DFT results

Ba2 F7 Y1 (#4) / r2SCAN / calculated band gap: 7.39 eV
Mg2 Pd1 Sb1 (#225) / r2SCAN+rVV10 / net magnetic moment μ: 0.00 μB per atom
S2 Sc1 Tl1 (#160) / HSE06 / net magnetic moment μ: 0.00 μB per atom
As1 F8 N1 (#1) / r2SCAN+D4 / volumetric mass density: 2.82 g/cc / energy above the lowest-energy combination of other phases: 5 meV/atom
Ba3 Mo2 O6 (#139) / r2SCAN+U / largest atom-resolved magnetic moment: 1.44 μ_B / spontaneous magnetization: 0.00 T / Fermi-level spin polarization magnitude: 0.0 % / ferromagnetic stabilization energy relative to the lowest competing magnetic order: -111 meV per magnetic atom
simmonsite (Na2LiAlF6) / r2SCAN / volumetric mass density: 3.12 g/cc / energy above the lowest-energy combination of other phases: 0 meV/atom / cohesive energy (E_coh): 4.70 eV per atom
MnSb2O6 (P-31m), double counting: following, kelvin: 600 / PBEsol+DMFT at 600 K, paramagnetic / paramagnetic DFT+DMFT gap: 2.6 eV / largest PM-state long-lived site magnetic moment along one axis calculated with DMFT: 4.9 μ_B / largest DMFT instantaneous on-site magnetic moment (z component): 4.89 μ_B; vs measured: MnSb2O6 (P321): band gap 1.78 eV (nanostructure, photoacoustic spectroscopy)
As1 O3 Sb1 (#14) / r2SCAN / volumetric mass density: 4.49 g/cc / energy above the lowest-energy combination of other phases: 34 meV/atom / cohesive energy (E_coh): 4.11 eV per atom
Gd1 Pb1 Pt4 (#216) / r2SCAN / net magnetic moment μ: 0.00 μB per atom
I1 La1 Se1 (#62) / PBE / calculated band gap: 1.91 eV
As2 S11 Si4 (#8) / r2SCAN / ΔEf: -0.55 eV per atom
Fe2 Ge1 N3 (#9) / r2SCAN / volumetric mass density: 5.58 g/cc / energy above the lowest-energy combination of other phases: 28 meV/atom / cohesive energy (E_coh): 4.71 eV per atom